{"compound": "Ba2Ti3Nb4O18", "space_group": "P21/c", "method": "GW (G0W0@r²SCAN)", "calculated VBM–CBM gap [eV]": 4.57}
{"compound": "AlScCO", "space_group": "P63mc", "method": "G0W0@r²SCAN", "minimum vertical band gap from one-shot GW with spin-orbit coupling [eV]": 3.76, "calculated difference between the direct and fundamental band gaps (G0W0+SOC) [eV]": 1.19}
{"compound": "Ir2SnO6", "space_group": "P-31m", "method": "r²SCAN+rVV10", "remark": "the magnetic order is undecided", "largest atom-resolved magnetic moment [μ_B]": 0.49, "μ_0M_s [T]": 0.23, "energy by which FM order is favored over the best competing order [meV per magnetic atom]": 2}
{"compound": "AuBaO2", "space_group": "C2/m", "method": "derived from a search for surface states (r²SCAN)", "bulk bandgap retention at the surface with a semilocal functional [%]": 92}
{"compound": "CuIrB", "space_group": "Fdd2", "method": "r2SCAN meta-GGA", "density [g/cc]": 12.62, "energy above the lowest-energy combination of other phases [meV per atom]": -40, "atomisation energy per atom [eV/atom]": 5.95, "DOS at the Fermi level [per eV per atom]": 0.16}
{"compound": "Ti2LiO4", "space_group": "C2/m", "method": "r2SCAN meta-GGA", "E_form [eV/atom]": -3.06}
{"compound": "ordered BaHf0.5Ti0.5O3", "space_group": "Fm-3m", "method": "HSE06 hybrid DFT", "calculated VBM–CBM gap [eV]": 4.02, "lab value": "BaHf0.5Ti0.5O3 (alloy, amorphous): optical gap = 4.6 eV (film, spectroscopic ellipsometry)"}
{"compound": "ordered ZnGe0.5Si0.5N2", "space_group": "P21", "method": "G0W0 with the Wannier-Mott model (from r²SCAN)", "remark": "with the binding by the Wannier-Mott model", "calculated optical energy gap from BSE on top of G0W0 [eV]": 4.35, "energy of the lowest-lying direct excitonic state at the G₀W₀+BSE level [eV]": 4.35}
{"compound": "Cr5Mo4", "space_group": "I4/mmm", "system": "treated as non-magnetic", "method": "r2SCAN meta-GGA", "mean atomic volume [Å^3/atom]": 13.4}
{"compound": "olivine-type Mg2SiS4", "space_group": "Pnma", "system": "anion: S", "method": "r2SCAN meta-GGA", "reaction energy for hydrolysis to H2S [eV per H₂O]": -1.09}
{"compound": "RbGdW2O8", "space_group": "C2/c", "system": "(110) surface", "method": "r²SCAN+U+rVV10", "depth of the conduction band minimum below the vacuum level in semilocal DFT [eV]": 3.52, "depth of the valence band maximum below the vacuum level in semilocal DFT [eV]": 7.66}
{"compound": "Zn3LaAs3", "space_group": "Pnma", "method": "a search for surface states (r²SCAN)", "remark": "may differ on a face or cut of like energy", "calculated extent of unoccupied surface states into the band gap [eV]": 0.00, "calculated extent of occupied surface states into the band gap [eV]": 0.00, "calculated energy range of the band gap covered by surface states [eV]": 0.00}
{"compound": "Os5Pt", "space_group": "C2/m", "method": "r2SCAN meta-GGA", "E_form [eV/atom]": 0.15}
{"compound": "half-Heusler BiNiHo", "method": "r²SCANh", "density [g/cc]": 11.01, "energy above the lowest-energy combination of other phases [meV per atom]": -76}
{"compound": "Al4RuLaGe2", "space_group": "P4/mmm", "method": "r²SCAN+rVV10", "E_form [eV/atom]": -0.60}
{"compound": "ordered Mg0.4Cd0.2Zn0.4Se", "space_group": "Imm2", "method": "HSE06 hybrid DFT", "calculated VBM–CBM gap [eV]": 2.45}
{"compound": "CaPd2As", "space_group": "Pnma", "method": "r2SCAN meta-GGA", "density [g/cc]": 7.35, "energy above the lowest-energy combination of other phases [meV per atom]": -6, "atomisation energy per atom [eV/atom]": 4.15, "DOS at the Fermi level [per eV per atom]": 0.40}
{"compound": "Pr5Ge3O13", "space_group": "P63/m", "method": "HSE06 hybrid DFT", "remark": "4f levels left out", "calculated VBM–CBM gap [eV]": 0.00}
{"compound": "SnCu4", "space_group": "I4/m", "method": "r2SCAN meta-GGA", "mean atomic volume [Å^3/atom]": 13.5}
{"compound": "Co4CeB", "space_group": "P6/mmm", "system": "(11-22) surface", "method": "r2SCAN meta-GGA", "electron work function [eV]": 3.58}
{"compound": "MnAgBr4", "space_group": "P21/c", "method": "r²SCAN+rVV10", "E_form [eV/atom]": -0.76}
{"compound": "Zn3La4O9", "space_group": "P21/c", "method": "r2SCAN meta-GGA", "magnetic moment [μB/atom]": 0.00}
{"compound": "BaGaF5", "space_group": "P212121", "method": "r²SCAN+rVV10", "mean atomic volume [Å^3/atom]": 13.6, "lab value": "volume = 14.02 Å³/atom (diffraction)"}
{"compound": "Ru4Ti3Si", "space_group": "R-3m", "method": "r2SCAN meta-GGA", "remark": "56% if the elements aren't told apart", "fractional area of the dominant set of symmetry-equivalent faces on the Wulff polyhedron [%]": 30.2}
{"compound": "CO", "space_group": "Pnma", "method": "HSE06+D3", "magnetic moment [μB/atom]": 0.00}
{"compound": "Ta4Tc", "space_group": "R-3m", "method": "r2SCAN meta-GGA", "E_form [eV/atom]": -0.23}
{"compound": "Co10MnB3", "space_group": "Fm-3m", "system": "P interstitial (P_i)", "method": "r2SCAN meta-GGA", "E_bind (single P interstitial) [eV]": 0.74, "volume change on inserting one P atom [Å3]": 2.2, "change in total magnetization of the cell upon insertion of one P atom [μ_B]": -3.07}
{"compound": "MgSc2Ge2", "space_group": "P4/mbm", "system": "(110) surface", "method": "r2SCAN meta-GGA", "electron work function [eV]": 3.51}
{"compound": "CoLiN", "space_group": "Pnma", "method": "r2SCAN meta-GGA", "density [g/cc]": 4.39, "energy above the lowest-energy combination of other phases [meV per atom]": 14, "atomisation energy per atom [eV/atom]": 3.95}
{"compound": "Al2CaSe2S2", "space_group": "Cccm", "system": "(011) surface", "method": "r²SCAN+rVV10", "surface energy σ [J m⁻²]": 0.32}
{"compound": "Ta2TiC3", "space_group": "Immm", "system": "(103) surface", "method": "GGA-PBEsol", "surface energy σ [J m⁻²]": 1.92}
{"compound": "In2CaO4", "space_group": "Fd-3m", "method": "HSE06 hybrid DFT", "calculated VBM–CBM gap [eV]": 3.58, "lab value": "In2CaO4 (Pnma): band gap = 3.2 eV (powder, approximate, RuO2-loaded photocatalyst)"}